Computed values

When B8 MgTe is calculated with r²SCAN, the formation energy is -1.00 eV/atom. When MgTe (P63mc) is measured, the formation enthalpy is -208 kJ/mol, or -1.08 eV/atom (powder, tabulated experimental enthalpy).

When MnLiKO2 (#12) is calculated with r²SCAN, the largest spin moment on one atom is 4.328 μB.

We ran WC on NbTi2N3 (#139) (remark: doubtful: it includes the strain energy of another functional's geometry) and found that its formation energy is -1.69 eV/atom.

When Cu substituting for Ni in L10 NiFe (P4/mmm) (25% Cu) is calculated with PBEsol, the density of states within about 0.4 eV of the Fermi level is 0.820 states/eV per atom, the spin polarisation near the Fermi level is -37.99 %, the net spin moment of the cell is 12.13 μB and the largest spin moment on one atom is 2.549 μB.

When P on the S site in MoSSe (#187) (25% P) is calculated with PBEsol, the calculated gap between filled and empty levels is 0.000 eV.

We ran vdW-DF-cx on the Al(1 1 0) surface (8.5 Å film) and found that its calculated band gap is 0.00 eV. As measured, bulk Al (Fm-3m) has a band gap of 0 eV (a metal, no gap).

We ran PBE on P on the Se site in a sheet of WSe2 (under +1% of biaxial strain in its plane, 1 in 24) and found that its lattice constant a is 3.355 Å, its height between the outermost atoms is 3.402 Å, its mean distance from the doped site to its 3 nearest neighbours is 2.451 Å and its change in area per atom is 0.000 %.

When the (100) surface of Sr2RuNbO6 (I4/m) (8.4 Å film) is calculated with PBEsol, the net magnetic moment is 0.10 μB/atom.